Calculations on NiZnSb₂ (P3̄m1, no. 164) with r2SCAN yield a mean formation energy of a set of vacancies of 0.18 eV.
Calculations on L10 FeNi (P4/mmm, no. 123) (pair: Fe Ni) with PET-OMATPES scaled to r2SCAN, in a cluster expansion on structures that the potential relaxed and DFT didn't yield an order–disorder Tc (MLIP cluster expansion, rescaled to DFT) of 1060 K, a T for full site disorder (MLIP-based CE, DFT-scaled) of 1080 K, an antisite fraction at 1000 K (MLIP cluster expansion scaled to DFT) of 13.4 % and a DFT-scaled ordering energy (ML potential cluster expansion) of 64 meV per atom.
Calculations on the (11-20) surface of Fe2Ga3 (P-3m1) with RPBE (remark: on (11−20), next to Fe and Ga) yield a dissociation barrier of adsorbed N₂ (RPBE) of 2.64 eV, an Ea(N₂(g) dissociative adsorption, RPBE) of 2.31 eV, a RPBE dissociative adsorption energy of N₂ (adjacent fragments) of 1.14 eV and a transition-state energy ETS for dissociative adsorption of N₂ with the RPBE functional of 2.314 eV.
Calculations on Ca₄Al₂Si₂O₁₁ (C2, no. 5) with r2SCAN+rVV10 yield a volume of 11 Å³ per atom.
With r2SCAN, we obtain for the (121) facet of Sr₂NiNbO₆ (I4/m, no. 87) a surface energy of 1.1 J/m2.
Calculations on Ca₂AuGa₅ (Cmcm, no. 63) with r2SCAN yield a volume of 20 Å³ per atom.
Calculations on a boron interstitial in Co₂Si (Pnma, no. 62) with r2SCAN yield a B binding energy (one added atom) of -1.30 eV, a relaxation volume Ω_rel of an interstitial boron atom of 8.8 Å3 and a change in total cell magnetisation on addition of one boron atom of -1.11 Bohr magnetons.
Calculations on MoCrC (P2₁/c, no. 14) with r2SCAN yield a K0 of 208 GPa.
Calculations on Sr₂MoO₄ (Cmce, no. 64) with r2SCAN+U yield a ρ_calc of 5.49 g/cm^3 and a decomposition energy ΔEd (compound minus competing phases) of -6 meV per atom.
With r2SCAN, we obtain for the (100) facet of CuGa₅O₈ (F4̄3m, no. 216) (remark: on (100), next to Cu and O) a DFT-r2SCAN reaction barrier for H₂ dissociation from the adsorbed molecular precursor of 0.86 eV, an energy barrier for dissociating gaseous H₂ on the surface (r²SCAN) of 0.658 eV and a H₂ dissociation TS energy (r2SCAN) of 0.66 eV.
In the lab, TiO2 (rutile, P42/mnm) shows a shear modulus of 115 GPa (isotropic average) and a Young's modulus of 290 GPa. Calculations on brookite (TiO₂) with r2SCAN+rVV10 yield a G-modulus of 91 GPa and a Young's modulus E of 240 GPa.
With r2SCAN, we obtain for Sr₂CuSi₂O₇ (P4̄2₁m, no. 113) a ρ_calc of 4.05 g/cm^3, a decomposition energy ΔEd (compound minus competing phases) of 37 meV per atom and a crystal binding energy relative to isolated atoms of 5.88 eV atom⁻¹.
Calculations on HgCdTeSe (R3m, no. 160) with r2SCANh yield a volume of 32 Å³ per atom.
Calculations on a native gallium interstitial in Zr₅Ga₂C₃ (R3̄m, no. 166) with r2SCAN yield a relaxation volume Ω_rel of an interstitial gallium atom of 6.6 Å3 and a change in total cell magnetisation on addition of one gallium atom of 0.00 Bohr magnetons.
With r2SCAN, we obtain for Ra₅Nb₄O₁₅ (P3̄m1, no. 164) a magnetization M of 0.0 μB per atom.
With r2SCAN+rVV10, we obtain for Al₂SbP (R3m, no. 160) a volume of 25 Å³ per atom.
When BiSb3Te6 (alloy, R-3m) is measured, the band gap is 0.17 eV (FTIR absorption edge). Calculations on BiSb3Te6 (R-3m) with HSE06 yield a calculated minimum vertical gap between the valence and conduction bands of 0.52 eV.
Calculations on Gd3Zn11 (Immm) with r2SCAN yield a formation energy from the elements of -0.4 eV atom⁻¹.
When SbSiTe3 (R-3) is measured, the band gap is 0.6 eV (powder, optical absorption edge). With HSE06, we obtain for SbSiTe₃ (R3̄, no. 148) a calculated minimum vertical gap between the valence and conduction bands of 1.14 eV and a calculated Eg^SOC of 0.85 eV.
Calculations on Cs₂MgSiO₄ (Cmc2₁, no. 36) with r2SCAN+U yield a magnetization M of 0.0 μB per atom.
Calculations on Gd₂Si₄CN₆ (P2₁/c, no. 14) with HSE06 yield a calculated minimum vertical gap between the valence and conduction bands of 4.30 eV and a calculated Eg^SOC of 4.21 eV.
Calculations on interstitial Bi in PdSiSe3 (C2/m) with r2SCAN+rVV10, against HSE06's band edges yield a defect donor level below the conduction band edge of 0.31 eV and a depth of the deepest CTL from the closest band edge of 0.31 eV.
With r2SCAN, we obtain for Sc3AgS (Pnma) a volume of 21 Å³ per atom.
Calculations on ZnBeO₂ (I4̄2d, no. 122) with HSE06 yield a min[E_CB2(k) − E_CB1(k)] for k near the CBM (HSE06, up to 5 eV) of 2.76 eV.
With r2SCAN, we obtain for Ho₄Sb₃ (I4̄3d, no. 220) a G-modulus of 34 GPa and a Young's modulus E of 88 GPa.
With RPBE, we obtain for the (011̄8) facet of Zr₄CN₃ (R3̄m, no. 166) (slab: large) a H adsorption energy (RPBE) of -0.03 eV, a N adsorption energy (RPBE) of -0.11 eV and a hydrogen adsorption energy minus nitrogen adsorption energy calculated with the RPBE functional of 0.08 eV.
Calculations on the (112) facet of Fe₃Co₄Ga (P4/mmm, no. 123) with r2SCAN yield a surface energy of 2.5 J/m2.
With r2SCAN+U, we obtain for the (101̄7) facet of MgGeO₃ ilmenite a surface energy of 1.3 J/m2.
Calculations on the (011) facet of CsSb₂S₄ (P1̄, no. 2) with r2SCAN+rVV10 yield a surface energy of 0.2 J/m2.
Calculations on Cu₈InGa₇O₁₆ (P1, no. 1) with r2SCAN yield a magnetization M of 0.0 μB per atom.
Calculations on scheelite-type BaWO₄ (I4₁/a, no. 88) with r2SCAN yield a G-modulus of 26 GPa and a Young's modulus E of 69 GPa.
Calculations on Gd₃AlO (Pm3̄m, no. 221) with r2SCAN+rVV10 yield a magnetization M of 0.0 μB per atom.